FeCo7 (Fmmm), -3% biaxial strain in the (010) plane by EAM (force field) -> energy relative to the unstrained structure 9.975 meV/atom, average in-plane stress (tensile positive) -5.546 GPa
anatase TiO2 (I41/amd), at 4.5 GPa by Buckingham (force field) -> volume 11.0 A^3/atom; vs lab value: TiO2 (I41/amd) at ambient pressure: volume 12.01 Å³/atom (diffraction)
TiFeO3 (R3c) by PBE -> volume 10.5 A^3/atom; vs lab value: TiFeO3 (R-3): volume 10.53 Å³/atom (diffraction)
Fe3Co3Pb2C2 (Pmmm) by SevenNet-0 (machine-learned potential) -> G_VRH 47.37 GPa, E_VRH 127.8 GPa, Poisson's ratio (Hill) 0.349, v_L (polycrystal) 4.352 km/s, polycrystalline transverse sound velocity 2.096 km/s, Debye temperature (elastic) 306.0 K
hexagonal Sc3AlN4 (#187) by PET-OMat-S (machine-learned potential) -> formation enthalpy -1.65 eV/atom
cubic KTaO3 (#221) by GW (G₀W₀@LDA) -> calculated minimum direct band gap 4.312 eV; vs lab value: smallest direct gap 4.15 eV (295 K, spectroscopic ellipsometry)
monoclinic Ti3VO8 (#8), +2% (001) biaxial strain by PBEsol -> highest spin magnetic moment among all atomic sites 0.657 Bohr magnetons, energy relative to the unstrained structure 9.863 meV/atom, average in-plane stress (tensile positive) 6.479 GPa
monoclinic In2S2Se (#9), -4.5% (001) biaxial strain by r2SCAN+D3(BJ) -> calculated minimum direct band gap 0.876 eV
cubic ScHg3C (#221) by LDA -> lowest optical phonon frequency at Γ (imaginary shown as negative) -54.71 cm-1
SnSi4C5 (I-4m2), -1.5% biaxial strain in the (100) plane by PBE (remark: doubtful) -> hole eff. mass (directional harmonic avg.) 0.550 m₀
CdCr2Se4 spinel, +1% uniaxial deformation along [111] by PBE -> highest spin magnetic moment among all atomic sites 3.008 Bohr magnetons, energy relative to the unstrained structure 0.576 meV/atom, uniaxial stress (tension positive) 0.844 GPa
fluorite-type ScH2 by r2SCAN (remark: without LO-TO splitting) -> highest phonon wavenumber at q = 0 (without LO–TO splitting) 1226 cm-1